DFT results

Crystal & Symmetry & System & Functional & Remark & Volume per atom [Å³/atom] & expt. \\
\hline
monoclinic Hg4 Mg2 Se1 Te5 & Cm & - & PBEsol & - & 33.0 & - \\
MgZn5S4Se2 & P3m1 & -2% biaxial strain in the (0001) plane & PBEsol+D3(BJ) & - & 19.6 & - \\
monoclinic Co1 Ni5 Ru4 & P2/m & - & HSEsol & doubtful & 12.0 & - \\
Sc3O & R-3c & - & LDA & - & 16.6 & - \\
hexagonal scandium monosulfide & P6$_3$/mmc & - & PBEsol & - & 17.4 & ScS (Fm-3m): volume 17.23 Å³/atom (diffraction) \\
spinel magnesium scandium selenide & Fd$\bar{3}$m & - & AM05 & - & 24.6 & - \\
hexagonal dipotassium diselenide & P6$_3$/mmc & - & PBEsol & - & 32.9 & - \\
tetragonal Cd1 Pb1 Sb4 Sn2 & I$\bar{4}$ & (001) biaxial strain, ε = +1.6% & r2SCAN+rVV10 & - & 37.4 & - \\
monoclinic Br6 P1 Rb1 & C2/m & - & HSE12 & - & 37.3 & - \\
moncheite (platinum ditelluride) & - & - & rSCAN & - & 26.0 & volume 24.43 Å³/atom (diffraction) \\
monoclinic S2 Se4 V2 Zr1 & C2/m & - & r2SCAN+rVV10 & - & 21.2 & - \\
Sc6CoRu3Ni2 & I4mm & - & SevenNet-l3i5 (machine-learned potential) & - & 16.2 & - \\
orthorhombic bismuth niobate & Cmc2$_1$ & (001) biaxial strain, ε = +1% & PET-OMAD-S (machine-learned potential) & - & 13.9 & unstrained BiNbO4 (P-1): volume 13.55 Å³/atom (diffraction) \\
hexagonal C2 Se1 Te1 Zr4 & P$\bar{6}$m2 & - & TPSS & - & 17.3 & - \\
orthorhombic Br1 Cl1 Lu1 Sc1 Te2 & Pmm2 & (001) biaxial strain, ε = +3% & rVV10 & - & 33.1 & - \\
rhombohedral Mg3 S2 Se1 & R3m & - & SevenNet-0 (machine-learned potential) & - & 24.4 & - \\
YScIn2N4 & P4mm & -1% uniaxial strain along [001] & PBEsol & - & 12.7 & - \\
tetragonal Cu1 Mo1 Rh2 & I4/mmm & - & r2SCAN & - & 13.6 & - \\
orthorhombic Ge1 Hf2 O8 Ti1 & Cmmm & - & PBEsol & - & 11.1 & - \\
orthorhombic Mg3 S2 Te1 & Cmc2$_1$ & - & PBEsol & - & 25.6 & - \\
tetragonal Ag1 Ga1 Hg2 Te4 & I$\bar{4}$2m & (001) biaxial strain, ε = -1.2% & r2SCAN & - & 32.8 & - \\
CaF2-type platinum dialuminide & - & - & r2SCAN & - & 17.2 & volume 17.20 Å³/atom (diffraction) \\
tetragonal Ru1 Ti2 Zn1 & P4/mmm & - & r2SCAN+rVV10 & - & 14.7 & - \\
tetragonal Ag1 Al2 Li1 S4 & I$\bar{4}$2m & - & vdW-DF2 & - & 21.7 & - \\